DFT results

We ran G0W0 with spin-orbit coupling on KCaBi (#129) and found that its computed energy band gap is 1.52 eV.
When TaW₄ (#166) is calculated with r2SCAN, the width of the hyperbolic energy window is 0.00 eV, the CIELAB chroma is 3, the L* is 78.6, the CIELAB red–green component is 1, the CIE b* is 2 and the lowest of the three principal plasma energies is 6.61 eV.
When AgCuAl2Se4 (I-42m) is calculated with a fit to the RPA's screening (on r²SCAN's bands), the inverse screening length μ is 1.22 Å⁻¹.
When Ho₂InTe (#63) is calculated with Meep, on r²SCAN+rVV10, the extinction ratio of the wire-grid polariser at a wavelength of 365 nm is 18.3 dB and the TM transmittance of the wire-grid polarizer at 365 nm is 68 %.
When Mg₄HgS₅ (#160) is calculated with r²SCANh, the E_form is -1.38 eV atom⁻¹.
We ran r2SCAN on Sr₄PdO₆ (#167) and found that its V/N is 14.8 Å3/atom.
We ran Boltzmann equation in r²SCAN on ErBiO3 (R3c) and found that its proportion of κ_L due to wave-like phonon tunnelling at 300 K (Boltzmann equation, r2SCAN) is 10.34 %, its κ_ph anisotropy (most conductive over least conductive direction) at T = 300 K in r2SCAN is 1.02, its smallest principal value of the lattice thermal conductivity tensor at 300 K calculated with the r²SCAN functional is 3.44 W m-1 K-1, its r2SCAN average phonon linewidth-to-frequency ratio at 300 K is 4.1 % and its mean κ_lat at T = 300 K obtained by solving the phonon Boltzmann equation with r2SCAN force constants is 3.46 W m-1 K-1.
We ran PBEsol on FeCo₄ (#87) and found that its mean spin polarization of the phonon-limited electrical conductivity is 96 %, its max. current spin polarization P_max over all directions (e–ph scattering only) is 96 %, its magnitude of the mean phonon-limited current spin polarization is 96 % and its lowest principal resistivity ρ_min at 300 K (phonon scattering only) is 3.32 micro-ohm cm.
When SbAs3Se6 (P-1) is calculated with HSE06, the computed minimum direct band gap is 2.00 eV and the computed E_gap with SO coupling is 1.82 eV.
When MnSO₄ (#63) is calculated with r²SCAN+U, the shear modulus is 37 GPa and the E is 94 GPa.
We ran r2SCAN on MnSnSb (#69) and found that its total magnetic moment per atom is 0.00 μB/atom.
When La4Cu3MoO12 (P21/m) is calculated with r²SCAN+U (remark: without scattering by spins), the lattice thermal conductivity along the a axis at 300 K from the Boltzmann transport equation with r2SCAN+U is 1.68 W m-1 K-1, the lattice thermal conductivity along the b axis at 300 K (BTE, r2SCAN+U) is 2.19 W m-1 K-1, the c-axis lattice thermal conductivity at 300 K from the Boltzmann transport equation with r2SCAN+U is 1.70 W m-1 K-1, the largest eigenvalue of κ_lat (r2SCAN+U, phonon BTE, T = 300 K) is 2.19 W m-1 K-1 and the orientation-averaged κ_ph at 300 K with all elements monoisotopic (Boltzmann transport, r2SCAN with a Hubbard U correction) is 1.86 W m-1 K-1.
We ran Boltzmann equation in r²SCAN+rVV10 on ZnGaAlS₄ (#82) and found that its r2SCAN Boltzmann-transport lattice thermal conductivity anisotropy (highest/lowest direction) at 300 K is 1.26, its smallest eigenvalue of the κ_L tensor at 300 K (r2SCAN-BTE) is 11.94 W m-1 K-1, its mode-averaged phonon linewidth normalized by frequency at 300 K in r2SCAN with van der Waals corrections is 0.8 % and its mean κ_lat at T = 300 K obtained by solving the phonon Boltzmann equation with r2SCAN force constants is 12.98 W m-1 K-1.
When Cs₂HgGeTe₄ (#121) is calculated with r²SCAN+rVV10, the ρ is 5.74 g/cc, the E_compound − E_competing phases is 1 meV per atom and the atomisation energy per atom is 2.69 eV atom⁻¹.
When CdInSbTe (#160) is calculated with r²SCAN+rVV10, the shear modulus is 18 GPa and the E is 47 GPa.
When RuTeSe (#198) is calculated with r²SCAN+rVV10, the computed minimum direct band gap is 0.77 eV.
We ran HSE06 on SrSiN₂ (#14) and found that its computed minimum direct band gap is 4.22 eV and its computed E_gap with SO coupling is 4.08 eV. As measured, it has an optical gap of 4.2 eV (roughly, at an unstated temperature) and a band gap of 4.2 eV (powder, diffuse reflectance).
When a (001) slab of BiCuPdS₃ (#19) is calculated with r2SCAN, the ionization potential is 5.28 eV.
When ScInTe3 (Cmc21) is calculated with HSE06+D3, the isotopically pure mean κ_L at 300 K (HSE06, BTE) is 2.53 W m-1 K-1.
We ran G₀W₀@r²SCAN on Zr2N2S (P63/mmc) (start: r²SCAN) and found that its lowest direct QP gap from one-shot GW starting from r2SCAN is 2.59 eV and its difference between the direct and fundamental band gaps (G0W0 from r2SCAN) is 1.09 eV.
When CaMg₂P₂ (#164) is calculated with HSE06, the computed minimum direct band gap is 3.20 eV.
When colquiriite-type LiCaCrF₆ is calculated with r²SCAN+U (remark: the magnetic order is undecided), the total magnetic moment per atom is 0.33 μB/atom.
When the (310) surface of HoPtSb (F-43m) is calculated with r²SCAN+rVV10, the γ_surf is 1.59 J m-2.
We ran an optimally tuned hybrid with spin-orbit coupling on SiSe (#36) and found that its computed energy band gap is 1.28 eV.